First-principles data

According to MACE-MPA-0 (machine-learned potential), ordered Cd<sub>0.5</sub>Hg<sub>0.5</sub>O (#123) (+0.8% equibiaxial strain in (001)) has a total energy per atom referenced to zero strain of 0.479 meV atom⁻¹ and an average of the two in-plane principal stresses (tension taken as positive) of 0.650 GPa. According to DFT (PBE), VNbTi<sub>2</sub>O<sub>8</sub> (#12) (under 6 GPa) has a maximum distance from V to its first-shell neighbors of 1.988 Å and a volumetric change of -2.680 %. At the PW91 level, PtPdSi<sub>2</sub> (#31) (+3% equibiaxial strain in (001)) shows a density of states N(E) averaged over approximately E<sub>F</sub> ± 0.2 eV of 0.242 states/eV per atom. According to DFT (r2SCAN), t-Se has a computed energy gap of 1.3 eV. In the lab, it shows a band gap of 1.81 eV. At the PET-MAD-S 1.6 (machine-learned potential) level, ordered In<sub>0.5</sub>Ga<sub>0.5</sub>As<sub>0.5</sub>Sb<sub>0.5</sub> (#6) (-3% equibiaxial strain in (010)) shows a volume of 28 Å3/atom. According to PBE+U, BaAgCrF6 (P-31c) has a net magnetization of 0.3 Bohr magnetons per atom. At the DFT (PBE) level, ordered ZrCoSb<sub>0.75</sub>P<sub>0.25</sub> (#215) shows a volume of 18 Å3/atom. At the HSE06@PBE level, K5AgSe3 (P-62m) (-1.5% biaxial strain in the (0001) plane) shows a computed E<sub>g</sub>^dir of 2.022 eV. At the non-SCC DFTB (tight binding) level, 4H-SiC (P63mc) (+2.4% biaxial strain in the (0001) plane, other dimensions held) (remark: without LO-TO splitting) shows a top zone-centre optical mode of 754 cm^-1. Experiment gives unstrained SiC (3-layer polytype, F-43m) a highest zone-centre phonon of 795 cm⁻¹ (Raman). At the DFT (PBEsol) level, a sheet of HfNI (+2% biaxial strain in its plane) shows a total energy per atom referenced to zero strain of 10.93 meV atom⁻¹ and a mean in-plane 2D stress (positive = tensile) of 4.479 N/m. At the DFT (PBE) level, ZrTiSi2 (Pmn21) (+0.5% biaxial strain in the (001) plane) shows a volume of 16 Å3/atom. At the DFT (PBEsol) level, ordered Sn<sub>0.3</sub>Si<sub>0.7</sub> (#119) shows a volume of 24 Å3/atom. At the TPSS level, PtCo (#194) (AFM, alternating (10-10) planes) shows a net magnetization of 0.0 Bohr magnetons per atom. Experimentally, PtCo (P4/mmm) has a saturation moment per atom of 1.2 μB (magnetization). At the PBE+D3(BJ) level, ordered GaSe<sub>0.75</sub>S<sub>0.25</sub> (#156) (-1% equibiaxial strain in (0001)) shows a cell length a of 3.701 Å, a cell parameter along the c axis of 15.83 Å, a ρ of 4.847 g/cm^3, an average nearest-neighbor distance of 2.437 Å, a shortest S–neighbor distance in the first coordination shell of 2.383 Å and a maximum distance from S to its first-shell neighbors of 2.383 Å. According to DFT (PBE), PbTiBa<sub>2</sub>O<sub>6</sub> (#99) has a conduction-band effective mass of 0.48 m0. According to DFT (PBEsol), WSiC<sub>2</sub> (#156) (+2.4% equibiaxial strain in (10-10), other strain components zero) has a density of states N(E) averaged over approximately E<sub>F</sub> ± 0.2 eV of 0.365 states/eV per atom.